Simulation summary

[r²SCAN] SnTe₃Zn₂ in No. 164: density = 6.725 g/cc, avg. NN distance r_NN = 2.931 angstrom, lattice parameter a = 4.184 angstrom, lattice parameter c = 10.30 angstrom, ⟨d⟩ from the Zn site to its 6 NNs = 2.898 angstrom
[PET-MAD-S 1.6 (machine-learned potential)] Ba2Pt2Pd2As3 in I-4m2, on the lattice of Ba2Pt2Pd2P3: c44 = 39.28 GPa, Poisson's ratio (Hill) = 0.360, longitudinal wave velocity of the polycrystalline aggregate = 4.377 km/s, transverse acoustic velocity v_T in polycrystalline form = 2.049 km/s, Debye temperature Θ_D from the average sound velocity = 251.6 K
[rVV10] CH3N3O2S in P-1, +3% uniaxial strain along [001], other dimensions held: energy difference ΔE with respect to the unstrained lattice = 0.629 meV atom⁻¹, axial stress under uniaxial loading (tensile positive) = 0.560 GPa
[vdW-DF-C09] BiGa₆P₂Sb₃ in No. 156: heat of formation = -0.08 eV per atom
[SevenNet-0 (machine-learned potential)] Co₃Ga₆Ni₂Rh in No. 139: cell volume per atom = 12.5 A^3/atom
[GGA-PBEsol] Al₄Pd₂Sc₃ in No. 174, constrained to the Sc₃Pd₂In₄ lattice: electronic DOS in a window of about ±0.2 eV centered on the Fermi energy = 0.426 states/eV per atom, shear modulus (VRH average) = 42.99 GPa, Young's modulus (Voigt–Reuss–Hill average) = 102.9 GPa, c11 = 108.8 GPa, c12 = 22.83 GPa, c13 = 40.65 GPa
[evGW0@PBEsol] O₁₂Sn₃SrTi₄ in No. 38, at 16 GPa: calculated bandgap energy = 2.80 eV
[r2SCAN+SOC] CaInIrSn in No. 36, at 2 GPa: electronic DOS in a window of about ±0.2 eV centered on the Fermi energy = 0.429 states/eV per atom
[r²SCAN] PtTi in No. 166: density = 12.77 g/cc, avg. NN distance r_NN = 2.744 angstrom, lattice parameter a = 2.895 angstrom, lattice parameter c = 13.05 angstrom, shortest Pt–X distance (X any atom) = 2.744 angstrom
[GGA-PBEsol] fcc Au: cell volume per atom = 17.3 A^3/atom [experiment: volume = 16.88 Å³/atom (293 K, diffraction)]
[HSE] Hf₂NbSe₆TaTe₂ in No. 156: electronic DOS in a window of about ±0.4 eV centered on the Fermi energy = 0.334 states/eV per atom
[r²SCAN] FeRh₂S₄ in No. 2: cell volume per atom = 16.7 A^3/atom
[mBEEF] Al₆Ga₂Mn in No. 189, -1% uniaxial strain parallel to [0001]: electronic DOS in a window of about ±0.2 eV centered on the Fermi energy = 0.287 states/eV per atom, energy difference ΔE with respect to the unstrained lattice = 0.079 meV atom⁻¹, axial stress under uniaxial loading (tensile positive) = -0.911 GPa
[r²SCAN] Cu₆Se in No. 166: electronic DOS in a window of about ±0.2 eV centered on the Fermi energy = 0.223 states/eV per atom
[GGA-PBEsol] BiCa₂CsO₅ in No. 71: lowest zone-center optical phonon frequency (negative if imaginary) = 74.21 1/cm, mean clamped-ion dielectric constant = 4.389, mean long-wavelength refractive index = 2.095
[SCAN] C₃Nb₂W₂ in No. 12: electronic DOS in a window of about ±0.2 eV centered on the Fermi energy = 0.395 states/eV per atom
[SevenNet-0 (machine-learned potential)] Y3Ga5O12 in Ia-3d: cell volume per atom = 12.0 A^3/atom [experiment: volume = 11.55 Å³/atom (diffraction)]
[PET-OMat-S (machine-learned potential)] β-brass (CuZn) in Pm-3m: shear modulus (VRH average) = 33.03 GPa, Young's modulus (Voigt–Reuss–Hill average) = 90.41 GPa, c11 = 122.7 GPa, c12 = 110.7 GPa, c44 = 83.53 GPa, Poisson's ratio (Hill) = 0.369 [experiment: shear modulus = 36.9 GPa (298 K, Hill average of single-crystal elastic constants, ultrasonic), C11 = 129 GPa (B2, single crystal, 298 K), C12 = 109.7 GPa (298 K, adiabatic), C44 = 82.4 GPa (experiment), Poisson's ratio = 0.356 (298 K, adiabatic, Hill average of single-crystal elastic constants, ultrasonic); CuZn (bcc): Young's modulus = 98.067 GPa (polycrystal)]
[WC] Ag₂GeSe₃TeZn in No. 40 (remark: doubtful: it includes the strain energy of another functional's geometry): relative energy vs. Cm ordering = 34.60 meV atom⁻¹
[PET-OMat-S (machine-learned potential)] Ga₃Y₂ in No. 63: cell volume per atom = 22.5 A^3/atom
[HSE] InPd₃Sn₂ in No. 194: electronic DOS in a window of about ±0.4 eV centered on the Fermi energy = 0.364 states/eV per atom
[rev-vdW-DF2] F₂O₆PdTe₂ in No. 147: calculated bandgap energy = 0.00 eV
[PET-OMat-S (machine-learned potential)] Cu₂InSn in No. 26: cell volume per atom = 18.4 A^3/atom
[r²SCAN] Cs₃F₆Rh in No. 148 (remark: doubtful): electron effective mass m* = 2.22 m_e
[SevenNet-0 (machine-learned potential)] MoPt5Cu4 in P4/mmm, -2% biaxial strain in the (001) plane: energy difference ΔE with respect to the unstrained lattice = 10.04 meV atom⁻¹, mean in-plane stress (negative in compression) = -5.877 GPa
[HSE] Sc3FeIn in Pm-3m: electronic DOS in a window of about ±0.2 eV centered on the Fermi energy = 0.623 states/eV per atom
[SevenNet-0 (machine-learned potential)] CoPt6Fe5 in Cmmm, at 7.5 GPa: cell volume per atom = 13.3 A^3/atom
[r2SCAN-L] AlBeIrZr in No. 131: electronic DOS in a window of about ±0.4 eV centered on the Fermi energy = 0.423 states/eV per atom
[PBEsol+DMFT] CoGeMo in No. 62, at 4 GPa: largest paramagnetic-state d-shell local moment at long times = 0.233 Bohr magnetons, maximum equal-time d-shell moment = 1.791 Bohr magnetons, m*/m_band = 1.329
[GGA-PBEsol] CCr₄OZn₂ in No. 164 (remark: not the ground state; doubtful): cell volume per atom = 10.5 A^3/atom
[MS1] POBr3 in Aem2 (remark: doubtful): directional harmonic mean hole mass ⟨1/m_h*⟩⁻¹ = 2.269 m_e
[TASK] CsZn4Bi3 in P4/mmm: calculated bandgap energy = 0.00 eV